Calculated properties

DD-PBE0 gives triclinic C5H12Cl2N4OZn in P-1 (under 1.5 GPa) a calculated E_g of 7.40 eV.
HSE predicts that Ni5Sn in R32 (no spin) has a calculated E_g of 0.00 eV.
LDA predicts that cinnabar-type HgTe has a calculated E_g of 0.48 eV. As measured, HgTe (phase not stated) has a band gap of 0.0 eV (zero-gap material).
LDA predicts that Al2Ir in I41/amd (on the lattice of Al2Cu) has a calculated E_g of 0.00 eV.
B3LYP+SOC predicts that rhombohedral Mg3Hg4Se7 in R3m (ordered, space group R3m, 29% unlike pairs) has a calculated E_g of 0.74 eV.
HSE predicts that TiMo2TaSi4 in Pmm2 (-2.4% biaxial strain in the (100) plane) has a calculated E_g of 0.00 eV.
HSE06+D3 predicts that triclinic C5H4N2O3Se2 in P-1 (under 2 GPa) has a calculated E_g of 2.89 eV.
WC gives hexagonal close-packed Ti ((11-20) plane strained biaxially by +1%) a calculated E_g of 0.00 eV. Experimentally, unstrained Ti (P63/mmc) has a band gap of 0 eV (a metal, no gap).
r²SCAN gives hexagonal HfNi6Zn in P-6m2 a calculated E_g of 0.00 eV.
GGA-PBEsol predicts that tetragonal Co5Cu2Ag7 in P4/mmm has a calculated E_g of 0.00 eV.
mBEEF gives trigonal InAl5P3Sb3 in P3m1 ((0001) plane strained biaxially by +1.6%) a calculated E_g of 0.15 eV.
GLLB-SC predicts that cubic LiCoC4O4 in P-43m (under 6 GPa) has a calculated E_g of 6.49 eV.
N12-SX predicts that orthorhombic LuSc3In2F14 in Imm2 has a calculated E_g of 5.08 eV.
r²SCAN predicts that tetragonal TiMoWO9 in P4mm has a calculated E_g of 0.00 eV.
HSE predicts that orthorhombic Zn2GaMg in Pmma has a calculated E_g of 0.00 eV.
HSE gives chalcopyrite ZnSnSb2 ((110) plane strained biaxially by -3%) a calculated E_g of 0.46 eV. In experiments on unstrained ZnSnSb2 (I-42d), the band gap is 0.4 eV.
HSE predicts that orthorhombic Ba2Sc2O5 in Pbam (under 2 GPa) has a calculated E_g of 4.23 eV.
r2SCAN-L gives Ta2W3 in R-3m (-3% uniaxial strain along [0001]) a calculated E_g of 0.00 eV.
r²SCAN predicts that rhombohedral Ga7As6Sb in R3m ((0001) plane strained biaxially by +1%) has a calculated E_g of 0.00 eV.
HSE gives hexagonal Ti3Pd2PtIn3 in P-62m a calculated E_g of 0.00 eV.
HSE06+D3(BJ) predicts that monoclinic C6Cl4S4 in P2_1/c (+1.2% axial strain in the [001] direction) has a calculated E_g of 2.03 eV.
LDA (VWN) gives cubic SrTiO3 in Pm-3m a calculated E_g of 1.80 eV. When it is measured, the band gap is 3.2 eV (298 K).
HSE gives triclinic Cd2Hg4Se3S3 in P1 ((010) plane strained biaxially by -1%) a calculated E_g of 0.65 eV.
DD-RSH-CAM predicts that monoclinic C6F6 in P2_1/c has a calculated E_g of 7.69 eV. In the lab, C6F6 (fluorographene) shows an optical gap of 3.8 eV (298 K, sheets dispersed in acetone, band-to-band emission peak, photoluminescence).
optB88-vdW gives rhombohedral Ni2CuSn4 in R-3m ((0001) plane strained biaxially by +2%) a calculated E_g of 0.00 eV.
GGA-PBEsol gives rhombohedral Hg4Se3Te in R3m ((0001) plane strained biaxially by +1%) a calculated E_g of 0.00 eV.
B1WC gives orthorhombic PbCu2SiTe4 in I222 (remark: doubtful) a calculated E_g of 0.84 eV.
HSE predicts that Sr2Ir4CuSb3 in P-4m2 has a calculated E_g of 0.00 eV.
HSE12s predicts that AgZn5 in P4/mmm has a calculated E_g of 0.00 eV.
evGW0@PBEsol gives cubic Cs2InBiI6 in Fm-3m ((111) plane strained biaxially by -3%) a calculated E_g of 1.04 eV.
HSE gives rhombohedral InGa3P3As in R3m a calculated E_g of 1.20 eV.
HISS gives rhombohedral Mg2Sn5S5Se2 in R3m a calculated E_g of 0.00 eV.